Computed values

According to PET-OMAD-S (machine-learned potential), Ti4W2NbMoSi8 [Amm2] has a volume of 14.6 Å³ per atom.
According to DFT (PBE), BaPtGe (001) [P2_13] (10.3 Å thick) has an E_surf of 0.84 J m⁻².
According to DFT (PBEsol), a tungsten-for-titanium substitution in Ti2MnCo [Fm-3m] (on 1 of 16 sublattice sites) has a lattice parameter a of 5.860 Å, an average bond length at the dopant site (8 nearest neighbors) of 2.527 Å and a relative change in mean atomic volume of 0.406 %.
According to PBE0@PBE, ordered Sn0.5Si0.5O2 (010) [Cmmm] (9.7 Å thick) has a computed direct band gap of 3.987 eV.
As measured, undoped Ta2O5 (Amm2) has a band gap of 4.0 eV (powder, diffuse reflectance). According to DFT (PBEsol), a neutral tantalum vacancy in tantala [C2/m] (28-atom simulation cell) has a computed largest eigenvalue gap in the neighborhood of the Fermi level of 1.636 eV and a computed energy of the lowest unoccupied state relative to the highest occupied state of 0.224 eV.
In the lab, AgCl (Fm-3m) shows an electron affinity of 3 eV. According to TPSS, the (001) surface of rock-salt AgCl [Fm-3m] (13.6 Å film) has an EA of 4.27 eV.
According to DFT (PBE), CoNi3Si8 [R-3m] has a lattice parameter a of 3.827 Å and a lattice parameter c of 37.48 Å.
According to DFT (LDA), InGaS3 [R3c] has a stiffness matrix element C33 of 135.2 GPa, a stiffness matrix element C44 of 20.27 GPa, a Voigt-Reuss-Hill Poisson ratio ν_VRH of 0.361, an aggregate compressional wave velocity V_P of 5.206 km/s, a polycrystalline transverse sound velocity of 2.426 km/s and a Θ_D (elastic) of 302.8 K.
At the r²SCAN0 level, Ga3Al3P2As4 [P3m1] shows a computed largest eigenvalue gap in the neighborhood of the Fermi level of 2.754 eV and a computed energy of the lowest unoccupied state relative to the highest occupied state of 2.754 eV.
At the DFT (r2SCAN) level, TaNbW2Te8 [Pm] shows a density of electronic states g(E) within roughly 0.4 eV on either side of the Fermi level of 0.346 states/eV per atom.
At the DFT (PBEsol) level, GdZn (110) [Pm-3m] (5.0 Å thick) shows an average nearest-neighbor distance of 2.956 Å, a film thickness (nucleus to nucleus) of 2.772 Å and a shortest nearest-neighbor distance of 2.956 Å.
According to DFT (PBE), an indium-for-cadmium substitution (site 2 of 2) in Mg2CdZnO4 [Cm] (on 1 of 4 sublattice sites) has a ΔE_sub of 0.12 eV.
According to vdW-DF, NaInSe2 (11-20) [R-3m] (7.9 Å thick) has an EA of 3.53 eV.
At the DFT (PBEsol) level, the (11-20) surface of Li2AlGa2As [P3m1] (6.4 Å film) shows an E_surf of 0.72 J m⁻².
At the PET-OMat-S (machine-learned potential) level, CoAl7 [P2/m] shows a bulk modulus K of 92 GPa.
At the DFT (PBEsol) level, the (001) surface of rock-salt YSb [Fm-3m] (15.3 Å film) shows an average nearest-neighbor distance of 3.020 Å, a film thickness (nucleus to nucleus) of 12.47 Å and a shortest nearest-neighbor distance of 2.966 Å.
According to DFT (PBE), Zr2V3Fe [R-3m] has a density of electronic states g(E) within roughly 0.4 eV on either side of the Fermi level of 0.981 states/eV per atom.
At the hybrid DFT (HSE06) level, ordered AlP0.6As0.4 (11-20) [R3m] (3.9 Å thick) shows an ionisation energy of 6.36 eV.
According to MACE-MPA-0 (machine-learned potential), Ti3Nb2Ru5 [P2/m] has a volume of 15.2 Å³ per atom.
According to DFT (PBEsol), a neutral magnesium antisite on the silicon site in Mg2SnSiN4 [C2] (32-atom simulation cell) has a highest spin moment of any atom of 0.284 μB.
At the HSE06@PBE level, CdAl2HfO6 (11-20) [P-3m1] (3.4 Å thick) shows an EA of 3.34 eV.
According to DFT (PBEsol), the (100) surface of Zn5S2Se2Te [Imm2] (6.0 Å film) has an average nearest-neighbor distance of 2.354 Å, a film thickness (nucleus to nucleus) of 4.677 Å and a shortest nearest-neighbor distance of 2.283 Å.
Experiment gives MgO (Fm-3m) an electron affinity of 1 eV. According to DFT (LDA), magnesia (110) (8.8 Å thick) has an EA of 2.80 eV.
Experiment gives SnSe (orthorhombic (GeS-type, Pnma)) an electron affinity of 4.03 eV ((100) face, photoemission plus optical absorption). At the hybrid DFT (HSE06) level, rock-salt tin monoselenide (001) [Fm-3m] (9.0 Å thick) shows an EA of 3.66 eV.
At the DFT (PBEsol) level, a neutral copper vacancy (next to 4 Al, 2 Cu and 6 Ni) in Ni3Cu3Al2 [P-4m2] (32-atom simulation cell) shows an average outward relaxation of the first-neighbor shell around the defect of -0.027 Å and a maximum host-atom displacement of 0.051 Å.
At the MACE-MPA-0+D3(BJ) (machine-learned potential) level, ordered Sc0.5In0.5N (11-20) [R-3m] (4.9 Å thick) shows an E_surf of 2.38 J m⁻².
According to DFT (r2SCAN), Si2GeC [P-4m2] has a density of electronic states g(E) within roughly 0.4 eV on either side of the Fermi level of 0.163 states/eV per atom.
At the DFT (LDA) level, an arsenic-for-nitrogen substitution (next to 1 Ga and 3 In) in InGa2N3 [P3m1] (on 1 of 12 sublattice sites) shows a lattice parameter a of 3.313 Å, a lattice parameter c of 8.289 Å, an average bond length at the dopant site (4 nearest neighbors) of 2.343 Å and a relative change in mean atomic volume of 5.994 %.
According to r²SCAN+D3(BJ), Na6SbPS8 [P-4] (remark: doubtful: it includes the strain energy of another functional's geometry) has a formation energy of -1.07 eV/atom.
At the DFT (r2SCAN) level, BaSrZrMnO6 [Pmmm] (remark: not the ground state) shows a highest spin moment of any atom of 2.542 μB.
At the SevenNet-l3i5 (machine-learned potential) level, In2GaTe2Se [P3m1] shows a stiffness matrix element C44 of 23.45 GPa, a Voigt-Reuss-Hill Poisson ratio ν_VRH of 0.309, an aggregate compressional wave velocity V_P of 3.283 km/s, a polycrystalline transverse sound velocity of 1.725 km/s and a Θ_D (elastic) of 189.1 K.
According to DFT (r2SCAN), β-lutetium pyrosilicate (110) (15.8 Å thick) (remark: doubtful: it includes the strain energy of another functional's geometry) has an E_surf of 1.19 J m⁻².